Calculations on AuAgTe2 (space group P4/mmm) with r2SCAN+rVV10 yield a net spin moment of 0.00 Bohr magnetons per atom. With r2SCAN, we obtain for Ag on H-terminated InP(110) an energy barrier for electrons of 0.0418 eV. Calculations on SrN2 (space group I4/mmm) with r2SCAN+rVV10 yield a formation energy from the elements of -0.73 eV per atom. Calculations on Ga3LiO5 (space group Cm) with r2SCAN yield a net spin moment of 0.00 Bohr magnetons per atom. With HSE06, we obtain for Cs3ScAs2 (space group Ibam) a calculated Eg (direct) of 1.27 eV. Calculations on the (001) surface of PrFeSi2 (space group P21/m) with r2SCAN yield a vacuum work function of 4.31 eV. With r2SCAN, we obtain for Sn2CoTb (space group Cmcm) a calculated density of 8.63 g/cc, a formation energy with respect to competing phases of 123 meV/atom and a DOS at the Fermi level of 0.46 per eV per atom. Calculations on alpha-AuSe (space group C2/m) with r2SCAN+D4 yield an interlayer sliding barrier of 1.11 meV Å⁻². Calculations on LiTiO5P (space group Aem2) with r2SCAN yield an electronic contribution to the dielectric constant from r2SCAN of 3.27. With PBE, we obtain for a TlLa2(001) slab (space group I4/mmm) a surface formation energy of 0.82 J/m2. With r2SCAN, we obtain for GaAuBa (space group P213) a net spin moment of 0.00 Bohr magnetons per atom. With HSE (33% exact exchange) defect energies in mass action, we obtain for InP doped to 10^15.5 cm⁻³ with magnesium and grown at 600 °C with the anion chemical potential a fraction 0.7 of the way from the anion-poor to the anion-rich limit (remark: an upper limit) a compensating charge density (log10 of the value in cm⁻³) of 12. Calculations on Au2PdCs6 (space group P-31m) with r2SCAN+rVV10 yield a largest atomic magnetic moment of 0.01 μB, a saturation magnetic polarisation Js of 0.01 T, a modulus of the electron spin polarization P(EF) of 22 % and an energy of the lowest non-ferromagnetic order relative to the ferromagnetic state of 16 meV per magnetic atom. Calculations on antifluorite Rb2O with r2SCAN+rVV10 yield a calculated Eg (direct) of 2.49 eV. With PBEsol, we obtain for Si: silicon with 1 As and 3 Si added, in charge state +2, structure 86823c an energy relative to the starting structure of 0.24 eV. With r2SCAN+rVV10, we obtain for GeTe (space group P63mc) a formation energy from the elements of 0.00 eV per atom. In the lab, GeTe (R3m) shows a formation enthalpy of -32.64 kJ/mol (298 K). With r2SCAN, we obtain for Al2O3: α-Al2O3 with 1 C, 1 Mg and 2 H added, and 2 Al removed, in charge state +2, structure 8ee894 an energy relative to the starting structure of -8.69 eV. With HSE06, we obtain for trirutile ZnSb2O6 a calculated bandgap energy of 2.84 eV. Experiment gives it a band gap of 3.35 eV (powder, UV-vis diffuse reflectance). Calculations on URuAl (space group P-62m) with r2SCAN yield a largest atomic magnetic moment of 1.90 μB, a saturation magnetic polarisation Js of 0.45 T, a modulus of the electron spin polarization P(EF) of 16 % and an energy of the lowest non-ferromagnetic order relative to the ferromagnetic state of 30 meV per magnetic atom. With r2SCAN, we obtain for SrLi2O2 (space group P-3m1) an incompressibility of 85 GPa. Calculations on rhombohedral CsGeBr3 with r2SCAN+rVV10 yield a formation energy from the elements of -1.24 eV per atom. With r2SCAN, we obtain for YAlB2O6 (space group R-3) a net spin moment of 0.00 Bohr magnetons per atom. Calculations on L21 SnZrCo2 with r2SCAN yield a net spin moment of 0.50 Bohr magnetons per atom. Measurements on SnZrCo2 (Fm-3m) find a saturation moment per atom of 0.41 μB. Calculations on SnLiP3O9 (space group P-1) with r2SCAN yield a calculated bandgap energy of 4.58 eV.